First-principles data

hexagonal Ce (No. 194)
functional: SCAN
remark: doubtful: it includes the strain energy of another functional's geometry
E − E_fcc: 104.4 meV per atom

tetragonal W7Mo (No. 115)
functional: TPSS
remark: doubtful
near-Fermi-level density of states (DOS, window half-width ≈ 0.2 eV): 0.389 states/eV per atom

Y2AlGaO6 (R3)
functional: PBEsol
theoretical density: 5.807 g/cc
nearest-neighbor distance averaged over all atoms: 1.967 Å
cell length a: 5.335 Å
c-axis length: 12.90 Å
mean bond length between the Y site and its 6 nearest neighbours: 2.345 Å

RuCo2Al (Fm-3m)
functional: PBE
near-Fermi-level density of states (DOS, window half-width ≈ 0.2 eV): 0.712 states/eV per atom
mean magnitude of the group velocity on the Fermi surface: 3.202 10⁵ m/s
spin polarisation of the electronic states near the Fermi level: -18.01 %
maximum local spin moment: 1.499 μB

GaAl2As3 (P3m1), on the lattice of GaAl2P3
functional: MACE-MPA-0 (machine-learned potential)
wavenumber of the lowest-lying optical phonon at the Brillouin zone centre (negative if imaginary): 51.12 cm-1

orthorhombic Fe6CoPt (No. 38)
functional: PW91
near-Fermi-level density of states (DOS, window half-width ≈ 0.2 eV): 0.631 states/eV per atom
spin polarisation of the electronic states near the Fermi level: -41.42 %
maximum local spin moment: 2.740 μB

rhombohedral GaAlP2 (No. 160), biaxially strained by +3% in the (11-20) plane
functional: GFN1-xTB (tight binding)
strain energy Es: 16.85 meV per atom
mean biaxial stress (tension positive): 3.938 GPa

monoclinic Li4Ag2Mn2O7 (No. 5)
functional: PBE+U
maximum local spin moment: 3.960 μB

tetragonal Fe2Pt2Ni3 (No. 139)
functional: PBEsol
total magnetic moment per atom: 1.17 μB/atom

rhombohedral In2AsSb (No. 160), +2% [1-100] uniaxial strain, lateral dimensions fixed
functional: PBEsol
strain energy Es: 2.897 meV per atom
tension-positive uniaxial stress: 1.514 GPa

zinc-blende ZnSe (F-43m)
functional: PBE
cell volume per atom: 24.2 Å³ per atom
observed: volume = 22.76 Å³/atom (diffraction)

HfZrTi2O8 (C222)
functional: r2SCAN
cell volume per atom: 12.8 Å³ per atom

monoclinic Co2Pd2GeSi3 (No. 6)
functional: PBEsol
near-Fermi-level density of states (DOS, window half-width ≈ 0.2 eV): 0.308 states/eV per atom

orthorhombic Ta2VC3 (No. 71)
functional: PW91
cell volume per atom: 10.6 Å³ per atom

tetragonal K4PtNiH4 (No. 123), -1% uniaxial strain parallel to [110]
functional: PBEsol
cell length a: 4.007 Å
c-axis length: 12.00 Å
theoretical density: 3.570 g/cc
nearest-neighbor distance averaged over all atoms: 2.076 Å
shortest bond length from Ni to its first coordination sphere: 1.565 Å
longest center-to-vertex distance in the Ni coordination polyhedron: 1.565 Å

BaLaBiCl8 (C2), +1% uniaxial strain along [010]
functional: PBEsol
remark: doubtful
effective mass of electrons: 1.09 m₀

cubic Na4Br3Cl (No. 221), biaxially strained by +2% in the (001) plane
functional: r2SCAN
effective mass of electrons: 0.35 m₀

In4Se3S, sheet, +1.6% biaxial strain in its plane
functional: SCAN
directionally averaged hole effective mass (harmonic mean): 4.141 m₀

PtS2, sheet
functional: HSE06
computed lowest direct bandgap: 2.891 eV

rhombohedral ReMoS2Se2 (No. 160)
functional: rev-vdW-DF2
formation energy per atom: -0.54 eV per atom

rhombohedral PtFe3 (No. 166)
functional: PBEsol
theoretical density: 11.94 g/cc
nearest-neighbor distance averaged over all atoms: 2.501 Å
cell length a: 2.679 Å
c-axis length: 24.35 Å
mean bond length between the Fe site and its 12 nearest neighbours: 2.599 Å

orthorhombic VWSi4 (No. 65)
functional: r2SCAN
cell length a: 4.489 Å
lattice parameter b: 7.780 Å
c-axis length: 4.483 Å
theoretical density: 7.364 g/cc
nearest-neighbor distance averaged over all atoms: 2.567 Å

monoclinic Cd3ZnS2Se2 (No. 6), biaxially strained by -1.2% in the (001) plane
functional: PBEsol
computed bandgap: 0.76 eV

tetragonal AgInSe2 (No. 141)
functional: PET-MAD-S 1.6 (machine-learned potential)
cell volume per atom: 22.6 Å³ per atom
observed: AgInSe2 (I-42d): volume = 27.27 Å³/atom (diffraction)